MnHf6AsP (P-6, hexagonal), spins alternating (0001) planes | optPBE-vdW (remark: doubtful) | net magnetization: 0.00 Bohr magnetons per atom
CrAsS4 (C2/m, monoclinic), started as C2/m (form 1) | TASK | net magnetization: 0.50 Bohr magnetons per atom
NiPtFeMn (Pmmm, orthorhombic), at 4.5 GPa | LDA | net magnetization: 0.00 Bohr magnetons per atom
quaternary Heusler CoFeCrGe | LDA | net magnetization: 0.75 Bohr magnetons per atom [measured: saturation moment per atom 0.7625 μB (polycrystal, 1.8 K, VSM)]
Cu3Ni4Co (P2/m, monoclinic), +1% biaxial strain in the (001) plane | HISS (remark: doubtful: the run may have ended in a false, metastable or unconverged electronic or spin state) | net magnetization: 0.71 Bohr magnetons per atom
W2TiVO8 (Cmmm) | HISS (remark: not the ground state) | net magnetization: 0.25 Bohr magnetons per atom
Ta2NiO6 (Cmmm, orthorhombic) | HSE06 (remark: not the ground state) | net magnetization: 0.22 Bohr magnetons per atom
Ni3Pt2Co2 (R-3m, rhombohedral), -1.2% uniaxial strain along [1-100] | GGA-PBEsol | net magnetization: 0.85 Bohr magnetons per atom
AlCu2Co2Ir (Imm2, orthorhombic) | r²SCAN | net magnetization: 0.70 Bohr magnetons per atom
Magnéli phase V8O15, +2.25% uniaxial strain along [010], other dimensions held | HSE06 | net magnetization: 0.43 Bohr magnetons per atom
CuSiO3 (Pmma, orthorhombic), -0.8% biaxial strain in the (001) plane | LDA (remark: not the ground state) | net magnetization: 0.20 Bohr magnetons per atom
USbBi (P4/nmm, tetragonal), +2.4% biaxial strain in the (001) plane | SCAN+rVV10 | net magnetization: 0.00 Bohr magnetons per atom
Na6CrS4 (P63mc) | r²SCAN | net magnetization: 0.36 Bohr magnetons per atom
VNi2Ge (I4/mmm) | r²SCAN | net magnetization: 0.33 Bohr magnetons per atom
ReSnF6 (R-3, rhombohedral), on the lattice of PbReF6 | HSE06 | net magnetization: 0.38 Bohr magnetons per atom
InNiF3 (Pm-3m) | LDA | net magnetization: 0.00 Bohr magnetons per atom
FeIr3 (Cmcm, orthorhombic), +2% biaxial strain in the (001) plane | GGA-PBEsol | net magnetization: 0.00 Bohr magnetons per atom
Fe10Ga5Sn (Immm) | WC | net magnetization: 1.22 Bohr magnetons per atom
Li3ReH6 (Fm-3m) | SCAN+rVV10 | net magnetization: 0.20 Bohr magnetons per atom
Ni7Zr (P-6m2, hexagonal), on the lattice of TaNi7 | SCAN+rVV10 | net magnetization: 0.24 Bohr magnetons per atom
SnCoBr6 (R-3, rhombohedral) | AM05 | net magnetization: 0.38 Bohr magnetons per atom
ZnPt2Fe (P4/mmm, tetragonal) | SOGGA | net magnetization: 0.86 Bohr magnetons per atom
Mn3CrMo4 (P4/mmm, tetragonal), +3% biaxial strain in the (001) plane, other dimensions held | r²SCAN (remark: doubtful) | net magnetization: 0.58 Bohr magnetons per atom
BiMnAg (P4/nmm, tetragonal) | r²SCAN | net magnetization: 0.00 Bohr magnetons per atom